{"formula": "Pb4SSe2Te", "sg": "P4/mmm, No. 123", "case": "-0.5% biaxial strain in the (001) plane", "xc": "DFT-LDA", "calculated band gap [eV]": 0.00}
{"formula": "KNa2Sb", "sg": "Fm-3m", "case": "+0.8% biaxial strain in the (001) plane", "xc": "GLLB-SC", "calculated band gap [eV]": 2.45, "lab value": "unstrained KNa2Sb (Fm-3m): band gap 1.0 eV"}
{"formula": "Al2AsSb", "sg": "R3m, No. 160", "xc": "HSE", "calculated band gap [eV]": 1.13}
{"formula": "alpha-AgAlO2", "case": "at 6 GPa", "xc": "HSE", "calculated band gap [eV]": 2.97, "lab value": "AgAlO2 (3-layer polytype, R-3m) at ambient pressure: band gap 3.2 eV (powder, diffuse reflectance)"}
{"formula": "KICl2", "sg": "P63/mmc", "xc": "HSE", "calculated band gap [eV]": 3.19}
{"formula": "MgCd3S2Se2", "sg": "R3m", "case": "+2% biaxial strain in the (0001) plane, other dimensions held", "xc": "DSH", "calculated band gap [eV]": 1.29}
{"formula": "CdMgS2Se2Zn2", "sg": "Pm, No. 6", "xc": "MS2", "calculated band gap [eV]": 1.84}
{"formula": "CrAs2", "sg": "C2/m", "case": "+1.5% uniaxial strain along [001]", "xc": "HSE", "calculated band gap [eV]": 0.00}
{"formula": "Cs4F3I", "sg": "Pm-3m, No. 221", "xc": "HSE", "calculated band gap [eV]": 5.36}
{"formula": "zinc indium oxide (Zn3In2O6)", "sg": "R3m, No. 160", "case": "+3% biaxial strain in the (0001) plane, other dimensions held", "xc": "HLE17", "calculated band gap [eV]": 1.84, "lab value": "unstrained Zn3In2O6 (lamellar, wurtzite-type ZnO slabs interspersed with InO3 lamella, R-3m): band gap 2.6 eV"}
{"formula": "intermetallic Ag4Cu", "sg": "I4/mmm, No. 139", "xc": "r2SCAN+SOC", "calculated band gap [eV]": 0.00}
{"formula": "Ge6PbSi", "sg": "P3m1, No. 156", "xc": "HSE", "calculated band gap [eV]": 0.00}
{"formula": "intermetallic AgSn", "sg": "Cmcm, No. 63", "xc": "GGA-PBEsol", "calculated band gap [eV]": 0.00}
{"formula": "Ag2NaLiZn2Se4", "sg": "C222", "case": "on the lattice of K2NaLiZn2Se4", "xc": "vdW-DF2", "calculated band gap [eV]": 0.00}
{"formula": "GeO2", "sg": "Fddd", "xc": "LDA+U", "calculated band gap [eV]": 2.20, "lab value": "GeO2 (rutile, P42/mnm): band gap 4.68 eV"}
{"formula": "InKSe4TaTl", "sg": "I222, No. 23", "xc": "DD-r2SCANH", "calculated band gap [eV]": 2.82}
{"formula": "CaCuMgSi2", "sg": "I-4m2", "xc": "HSE", "calculated band gap [eV]": 0.00}
{"formula": "Ge4SSe2Te", "sg": "P2/m", "xc": "AM05", "calculated band gap [eV]": 0.00}
{"formula": "GeO4Si", "sg": "Cc, No. 9", "case": "+0.8% biaxial strain in the (001) plane", "xc": "HSE", "calculated band gap [eV]": 6.63}
{"formula": "PdNiSn4", "sg": "P4/mmm", "xc": "mBEEF", "calculated band gap [eV]": 0.00}
{"formula": "CdO6SeZr", "sg": "P312, No. 149", "xc": "LDA+U", "calculated band gap [eV]": 1.22}
{"formula": "intermetallic Mg2CdAu3Zn2", "sg": "Immm, No. 71", "xc": "r²SCAN", "calculated band gap [eV]": 0.00}
{"formula": "C3Ge2Si5", "sg": "I-4m2, No. 119", "xc": "HISS", "calculated band gap [eV]": 0.00}
{"formula": "As2In2KORb", "sg": "Cm, No. 8", "xc": "r²SCAN", "calculated band gap [eV]": 1.24}